Calculated properties

formula	space group	system	theory	result	experiment
rock-salt SrS	No. 225	+1.2% uniaxial strain along [111]	GGA-PBEsol	cell parameter a 5.987 angstrom; mass density 3.705 g/cc; average nearest-neighbor distance 2.993 angstrom; shortest S–X distance (X in the first shell) 2.993 angstrom; longest center-to-vertex distance in the S coordination polyhedron 2.993 angstrom; mean lateral strain ε_lat -0.340 %	unstrained SrS (Fm-3m): a = 6.02 Å, density 3.643 g/cm³
rock-salt NbC	-	+1.6% biaxial strain in the (111) plane, other dimensions held	GGA-PBEsol	min. optical phonon freq. at Γ (imag. as negative) 506.0 1/cm	-
ZrTiN	No. 129	-	GGA-PBEsol	phonon contribution to the basal-plane electrical resistivity at 300 K 44.63 uOhm cm; c-axis resistivity due to electron-phonon scattering at 300 K 53.72 uOhm cm; electron-phonon coupling strength λ 0.962; electron MFP at 300 K 2.131 nm	-
TaVN₂	No. 187	-	GGA-PBEsol	min. optical phonon freq. at Γ (imag. as negative) 178.3 1/cm; phonon contribution to the basal-plane electrical resistivity at 300 K 25.19 uOhm cm; c-axis resistivity due to electron-phonon scattering at 300 K 22.63 uOhm cm; electron-phonon coupling strength λ 0.225; electron MFP at 300 K 9.462 nm	-